Compound	Symmetry	Method	Volume [Å³ per atom]	lab value
(H3O)Cs3(SO4)2·H2O	P1, #1	r²SCAN	16	-
Ac2MgS4	Ama2, #40	r²SCAN	27	-
LiPt	P2_13, #198	GGA-PBE	14	LiPt (P-6m2): volume 13.62 Å³/atom (diffraction)
CaY4Si3O13	P-6	r²SCAN	12	-
NbMo3Ga3	P-6m2, #187	r2SCAN+rVV10	15	-
CaSiN2	I-42d, #122	r2SCANh	12	CaSiN2 (Pbca): volume 12.11 Å³/atom (150 K, diffraction)
NaRuO3	Im-3	r²SCAN	11	-
Ba2PbTiO6	Amm2, #38	r2SCANh	14	-
Re2B3	R-3m, #166	GGA-PBE	10	-
BaSr2Br6	P-31m, #162	r2SCAN+rVV10	39	-
Ba2UO2(PO4)2	C2/m, #12	GGA-PBE	16	volume 15.35 Å³/atom (293 K, diffraction)
TlBiSe2	R-3m	r²SCAN	30	-
LiMoSe2	P-1	r²SCAN	18	-
NaLaCoWO6	P21	r2SCAN+U	12	-
SiO2N	Imma, #74	r²SCAN	14	-
Sr2Cd3I10	C2/m, #12	HSE06+D3	38	-